Computed values

Task: estimate the r2SCAN+rVV10 result for Bi8S3 (R-3m).
Answer: net spin moment 0.00 μB per atom

Q: What does DFT-r2SCAN give for SnRuSe (Pmn21, No. 31)?
A: The shear modulus G is 79.9 GPa and the Young modulus is 197 GPa.

Measurements on UO2 (fluorite, Fm-3m) find an ordered moment of 1.8 μB (for U, 0 K).
Q: What does DFT-r2SCAN give for cotunnite-type UO2?
A: The largest atom-resolved magnetic moment is 1.63 Bohr magnetons, the magnetisation μ0M is 0.60 T, the absolute DOS spin polarization at EF is 100 % and the energy advantage of parallel spin alignment over the best alternative arrangement is 14 meV per magnetic atom.

Task: estimate the DFT-r2SCAN result for TiCoH4 (Cmcm).
Answer: net spin moment 0.00 μB per atom

Measurements on GaPO4 (trigonal, P3121) find a formation enthalpy of -1413 kJ/mol, or -2.441 eV/atom.
Task: estimate the DFT-PBE result for ideal β-cristobalite GaPO4.
Answer: E_form -2.03 eV/atom

Q: What does DFT-r2SCAN give for VOsSi (Pnma, No. 62) (non-spin-polarized)?
A: The mass density is 10.90 g/cm³, the E_coh is 6.23 eV/atom and the DOS at EF is 0.94 per eV per atom.

Task: estimate the DFT-r2SCAN result for BaIr2Ge2 (I4/mmm).
Answer: mass density 10.35 g/cm³, energy above the lowest-energy combination of other phases -90 meV per atom, E_coh 5.49 eV/atom and DOS at EF 0.20 per eV per atom

Task: estimate the DFT-r2SCAN result for LaZnGa (Pnma, No. 62).
Answer: mass density 6.74 g/cm³, energy above the lowest-energy combination of other phases 6 meV per atom, E_coh 3.37 eV/atom and DOS at EF 0.32 per eV per atom

Q: What does DFT-r2SCAN give for Pb2CuF6 (P21, No. 4)?
A: The largest atom-resolved magnetic moment is 0.74 Bohr magnetons, the magnetisation μ0M is 0.00 T and the energy advantage of parallel spin alignment over the best alternative arrangement is -10 meV per magnetic atom.

Q: What does DFT-r2SCAN give for YbIr2Si2 (I4/mmm, No. 139)?
A: The E_form is -1.11 eV/atom.

Task: estimate the HSEsol result for Cs2AgCuBr6 (I4/mmm).
Answer: calculated direct band gap 0.64 eV, mass density 4.90 g/cm³ and energy above the lowest-energy combination of other phases 8 meV per atom

Q: What does r2SCAN+U give for Pr4Mn3GeO12 (P-1)?
A: The V/N is 12.2 Å³/atom.

Task: estimate the DFT-r2SCAN result for LiMgAs (F-43m, No. 216).
Answer: net spin moment 0.00 μB per atom

Q: What does DFT-HSE06 give for SrHgO2 (R-3m, No. 166)?
A: The calculated band gap Eg is 4.01 eV.

Task: estimate the DFT-r2SCAN result for EuAlSi (P-6m2).
Answer: E_form -0.56 eV/atom

Measurements on BeAl2O4 (Pnma) find a volume of 8.16 Å³/atom (diffraction). Measurements on BeAl2O4 (chrysoberyl, Pnma) find a formation enthalpy of -549.8 kcal/mol.
Q: What does RPBE give for BeAl2O4 (Fd-3m, No. 227) (compare: structure)?
A: The RPBE equilibrium volume is 8.56 Å³/atom and the ΔEf (RPBE) is -2.687 eV/atom.